Calculated properties

GGA-PBEsol run on BaCoBi2 (space group Cmcm), AFM, alternating (100) planes finished: net moment = 0.00 μB/atom
r²SCAN run on Na3NbO8 (space group I-42m) (remark: doubtful) finished: hole mass (harmonic mean over directions) = 4.862 m_e
r²SCAN run on Ti6ZnSn (space group P4/mmm), -0.75% (001) biaxial strain finished: volume = 16.8 Å³/atom
HSE run on Co5Al6 (space group Immm), [100] axis strained by +1.6%, remaining dimensions unchanged finished: calculated band gap = 0.00 eV
GGA-PBEsol run on BaAu2VSe4 (space group I222), AFM, alternating (110) planes finished: density = 7.200 g/cm³, mean distance to the nearest neighbour = 2.498 Å
HSE run on Ca3OTe2 (space group P-3m1) finished: calculated smallest direct gap = 1.893 eV, hole mass (harmonic mean over directions) = 0.355 m_e
PET-OMat-S (machine-learned potential) run on HfNb2In (space group P4/mmm) (remark: without LO-TO splitting) finished: top optical phonon = 201 cm-1
GGA-PBEsol run on VTa2Se4 (space group C2/m) finished: energy of formation = -0.77 eV/atom
TM run on MgFeSn (space group P4/nmm), spins up-up-down-down finished: net moment = 0.00 μB/atom
EAM (force field) run on MgZrCo2 (space group Fm-3m) finished: longitudinal speed of sound in a polycrystal = 5.642 km/s, transverse speed of sound in a polycrystal = 2.639 km/s, elastic Debye temperature = 350.7 K
DD-r2SCANH run on C18H10Cl2O2S2 (space group P-1), at p = 4.5 GPa finished: calculated smallest direct gap = 2.432 eV; vs observed: C18H10Cl2O2S2 (P-1) at ambient pressure: optical gap = 2.08 eV (295 K, optical spectroscopy)
HSE06+D3 run on GeBr3 (space group R-3) finished: calculated band gap = 3.89 eV
PBE0 run on Sc3InSe3S3 (space group R3) finished: calculated band gap = 2.67 eV
r2SCAN+D3(BJ) run on C6H10N2O4 (space group Ibam), at p = 6 GPa finished: volume = 6.8 Å³/atom; vs observed: C6H10N2O4 (Ibam) at ambient pressure: volume = 8.17 Å³/atom (293 K, diffraction)
r²SCAN run on Cr3Si-type Mo3Al, [111] axis strained by +2%, remaining dimensions unchanged finished: mean distance to the nearest neighbour = 2.562 Å, shortest distance from Al to its first shell of neighbours = 2.773 Å, longest distance from Al to its first shell of neighbours = 2.799 Å
r²SCAN run on NbTi2SSe5 (space group P3m1), +2% (0001) biaxial strain finished: density of states within about 0.2 eV of the Fermi level = 0.445 states/eV per atom
GGA-PBEsol run on NbCu (space group P4/nmm) finished: volume = 14.9 Å³/atom
MACE-MPA-0 (machine-learned potential) run on La2Zn3In5 (space group C2) finished: energy of formation = -0.33 eV/atom
HSEsol run on Cr3Co (space group Pm-3n), [001] axis strained by +1.6%, remaining dimensions unchanged finished: net moment = 0.74 μB/atom
r2SCAN+D3(BJ) run on CHN5Te3 (space group Cc) finished: volume = 17.1 Å³/atom
GGA-PBEsol run on Co3N2 (space group I4/mmm) finished: density of states within about 0.2 eV of the Fermi level = 0.822 states/eV per atom, spin polarisation near the Fermi level = -57.22 %, largest spin moment on one atom = 0.806 μB
r²SCAN run on CuAu-ordered InGaP2 finished: shear modulus (Hill average) = 43.62 GPa, Young's modulus (Hill average) = 110.1 GPa, elastic constant C11 = 142.9 GPa, elastic constant C12 = 29.76 GPa, elastic constant C13 = 57.98 GPa
SOGGA11 run on TcPdO4 (space group P21/c) (remark: doubtful: it includes the strain energy of another functional's geometry) finished: energy of formation = -0.60 eV/atom
MGGAC run on LaSb2O4Cl (space group P4/mmm) finished: hole mass (harmonic mean over directions) = 0.823 m_e
r2SCANh+SOC run on CH3SiNO (space group Pnma) finished: calculated smallest direct gap = 7.063 eV
GGA-PBEsol run on Mn3Fe3PdNi (space group Cmcm), at p = 4.5 GPa finished: volume = 11.6 Å³/atom
LDA (VWN) run on Ta2MnSe4 (space group C2/m), up-up-down spin configuration finished: net moment = 0.22 μB/atom
LDA run on BaPd2Sb2 (space group I4/mmm), [100] axis strained by +3.6%, remaining dimensions unchanged finished: density of states within about 0.2 eV of the Fermi level = 0.412 states/eV per atom, energy relative to the unstrained cell = 12.86 meV/atom, uniaxial stress, positive in tension = 4.583 GPa
MACE-MPA-0 (machine-learned potential) run on Ru2NiCuAl2 (space group P4mm), uniaxial strain ε = +0.5% along [100] finished: energy relative to the unstrained cell = 0.160 meV/atom, uniaxial stress, positive in tension = 0.786 GPa
vdW-DF-C09 run on VAu3 (space group Pm-3m) finished: calculated band gap = 0.00 eV
EAM (force field) run on mu-Ta6Ni7 finished: lowest optical phonon at the zone centre (negative if imaginary) = 51.72 cm⁻¹
r²SCAN run on SrCoZnGa2 (space group P4/mmm) finished: density of states within about 0.2 eV of the Fermi level = 0.711 states/eV per atom